First-principles data

[PBE0-1/3] monoclinic LaTaO4: calculated largest eigenvalue gap in the neighborhood of the Fermi level = 6.589 eV, calculated HOMO-LUMO gap = 6.589 eV
[DD-RSH-CAM+SOC] cubic MgZn3S4 [P-43m, #215], Cd at the Zn position, substitution level 1/12: calculated largest eigenvalue gap in the neighborhood of the Fermi level = 4.148 eV, calculated HOMO-LUMO gap = 4.148 eV [observed: Zn0.75Mg0.25S (alloy, P63mc): band gap 3.95 eV (film, 300 K, optical transmission)]
[DFT (LDA)] Al6P2As3Sb [Pmm2]: calculated largest eigenvalue gap in the neighborhood of the Fermi level = 0.827 eV, calculated HOMO-LUMO gap = 0.827 eV
[DSH] monoclinic NaH2S2O4 [C2, #5], Te at the S position (3-fold site), substitution level 1/8: calculated largest eigenvalue gap in the neighborhood of the Fermi level = 5.742 eV, calculated HOMO-LUMO gap = 5.742 eV
[revPBE0] monoclinic Cd4Se3Te [Pc, #7], S at the Se position (site 1 of 3), substitution level 1/12: calculated largest eigenvalue gap in the neighborhood of the Fermi level = 2.192 eV, calculated HOMO-LUMO gap = 2.192 eV
[DFT-r2SCAN] NaBaHgSb [F-43m], neutral Hg vacancy, 32-atom cell: calculated largest eigenvalue gap in the neighborhood of the Fermi level = 1.203 eV, calculated HOMO-LUMO gap = 1.203 eV
[DFT-HSE06] monoclinic Cu2WO5 [C2/m, #12], S at the O position (4-fold site), substitution level 1/20 (remark: doubtful): calculated largest eigenvalue gap in the neighborhood of the Fermi level = 2.387 eV
[HSE06+D3(BJ)] rhombohedral SbAt3 [R-3, #148], Ge at the Sb position, 12.5% Ge-doped: calculated largest eigenvalue gap in the neighborhood of the Fermi level = 1.980 eV, calculated HOMO-LUMO gap = 0.000 eV
[N12-SX] MnSnS4, neutral Mn vacancy defect in a sheet, supercell size: 36 atoms (remark: doubtful): calculated largest eigenvalue gap in the neighborhood of the Fermi level = 0.647 eV, calculated HOMO-LUMO gap = 0.647 eV
[DFT-HSE06] marrite (AgPbAsS3), Cl at the S position (3-fold site), substitution level 1/12 (remark: doubtful: a missing or small moment may come from starting with too little spin, or none): calculated largest eigenvalue gap in the neighborhood of the Fermi level = 0.564 eV, calculated HOMO-LUMO gap = 0.000 eV, total spin moment m_s of the cell = 0.000 μ_B, maximum site-projected spin moment = 0.000 μ_B
[DD-RSH-CAM] trigonal SrCu2GeS4 [P3221, #154], neutral native Sr interstitial, supercell size: 24 atoms: calculated largest eigenvalue gap in the neighborhood of the Fermi level = 2.327 eV, calculated HOMO-LUMO gap = 2.327 eV [observed: undoped SrCu2GeS4 (trigonal): band gap 2.8 eV]
[OFR2] monoclinic Sr2MgPoO6 [C2/m, #12], neutral O vacancy defect (3-fold site), supercell size: 30 atoms: calculated largest eigenvalue gap in the neighborhood of the Fermi level = 1.209 eV, calculated HOMO-LUMO gap = 0.932 eV
[r2SCAN0] nordenskiöldine (CaB2SnO6): calculated largest eigenvalue gap in the neighborhood of the Fermi level = 7.101 eV, calculated HOMO-LUMO gap = 7.101 eV
[DFT-r2SCAN] monoclinic Mg3Cd4S6Se [Cm, #8], neutral Cd-on-Mg antisite (site 2 of 3), supercell size: 28 atoms: calculated largest eigenvalue gap in the neighborhood of the Fermi level = 2.007 eV, calculated HOMO-LUMO gap = 2.007 eV
[DD-RSH-CAM] rhombohedral GaAl5N5P [R3, #146], B at the Al position (site 1 of 3), substitution level 1/10: calculated largest eigenvalue gap in the neighborhood of the Fermi level = 3.674 eV, calculated HOMO-LUMO gap = 3.674 eV
[r2SCANh] Ag2Bi2O2SSe [P4mm], Sb substituting for Bi (site 2 of 2), 1 in 8: calculated largest eigenvalue gap in the neighborhood of the Fermi level = 1.261 eV, calculated HOMO-LUMO gap = 1.261 eV
[OFR2] Cd8S3Se5 [P3m1]: calculated largest eigenvalue gap in the neighborhood of the Fermi level = 0.809 eV, calculated HOMO-LUMO gap = 0.809 eV
[optB88-vdW] trigonal CdHg2Zn3S6 [P3m1, #156], Bi at the Zn position (site 1 of 3), substitution level 1/12: calculated largest eigenvalue gap in the neighborhood of the Fermi level = 0.387 eV, calculated HOMO-LUMO gap = 0.000 eV
[HSEsol] SnPtO4, neutral O vacancy defect (next to 2 Pt and 1 Sn) in a sheet, supercell size: 36 atoms: calculated largest eigenvalue gap in the neighborhood of the Fermi level = 2.281 eV, calculated HOMO-LUMO gap = 2.281 eV
[DFT-HSE06] orthorhombic Li2CdGeO4 [Pmn21, #31], Zn at the Cd position, substitution level 1/4: calculated largest eigenvalue gap in the neighborhood of the Fermi level = 4.291 eV, calculated HOMO-LUMO gap = 4.291 eV
[evGW0@r2SCAN] monoclinic H3GaNF3 [C2, #5]: calculated largest eigenvalue gap in the neighborhood of the Fermi level = 10.03 eV, calculated HOMO-LUMO gap = 10.03 eV
[DFT-PBEsol] rhombohedral CdCrF6 [R-3, #148], neutral Cr-on-Cd antisite, supercell size: 32 atoms: calculated largest eigenvalue gap in the neighborhood of the Fermi level = 0.723 eV, calculated HOMO-LUMO gap = 0.000 eV
[DFT-r2SCAN] In3AlP3As [Pmm2], Te substituting for As, 1 in 4: calculated largest eigenvalue gap in the neighborhood of the Fermi level = 1.072 eV, calculated HOMO-LUMO gap = 0.000 eV
[ωB97X] tetragonal K2NaIrCl6 [I4/m, #87], F at the Cl position (2-fold site), substitution level 1/18: calculated largest eigenvalue gap in the neighborhood of the Fermi level = 8.640 eV, calculated HOMO-LUMO gap = 8.640 eV
[DFT-r2SCAN] triclinic Pb4SnZnTe6 [P1, #1], neutral Sn-on-Pb antisite (site 4 of 4), supercell size: 36 atoms: calculated largest eigenvalue gap in the neighborhood of the Fermi level = 0.356 eV, calculated HOMO-LUMO gap = 0.356 eV
[DFT-HSE06] trigonal Ba3SrNb2O9 [P-3m1, #164], Cr at the Nb position, substitution level 1/4: calculated largest eigenvalue gap in the neighborhood of the Fermi level = 2.268 eV, calculated HOMO-LUMO gap = 2.268 eV, total spin moment m_s of the cell = 1 μ_B, maximum site-projected spin moment = 1.032 μ_B
[DFT-HSE06] orthorhombic CsClF2 [Pnnm, #58], neutral Cl vacancy defect, supercell size: 32 atoms: calculated largest eigenvalue gap in the neighborhood of the Fermi level = 5.008 eV, calculated HOMO-LUMO gap = 0.049 eV, total spin moment m_s of the cell = 1 μ_B, maximum site-projected spin moment = 0.401 μ_B
[DFT-HSE06] tetragonal InGa5Sb6 [P-4m2, #115], Al at the Ga position (site 3 of 3), substitution level 1/10: calculated largest eigenvalue gap in the neighborhood of the Fermi level = 0.693 eV, calculated HOMO-LUMO gap = 0.693 eV
[DFT-r2SCAN] monoclinic Li2TiO3 [C2/c, #15], neutral Li-on-Ti antisite, supercell size: 36 atoms: calculated largest eigenvalue gap in the neighborhood of the Fermi level = 2.315 eV, calculated HOMO-LUMO gap = 0.133 eV
[DFT (LDA)] monoclinic Zn8SeTe7 [Cm, #8], neutral Te vacancy defect (site 2 of 5), supercell size: 32 atoms: calculated largest eigenvalue gap in the neighborhood of the Fermi level = 0.966 eV, calculated HOMO-LUMO gap = 0.966 eV
[DFT-r2SCAN] Cu2ZnSnSSe3 [P1]: calculated largest eigenvalue gap in the neighborhood of the Fermi level = 0.320 eV, calculated HOMO-LUMO gap = 0.188 eV [observed: Cu2ZnSn(S0.25Se0.75)4 (alloy, kesterite, I-4): optical gap 1.1 eV (film, solar cell absorber, S/(S+Se) ratio by EDS, external quantum efficiency)]
[DFT (LDA)] trigonal CdZn3S3Se [P3m1, #156], neutral Se vacancy defect, supercell size: 32 atoms: calculated largest eigenvalue gap in the neighborhood of the Fermi level = 1.456 eV, calculated HOMO-LUMO gap = 1.456 eV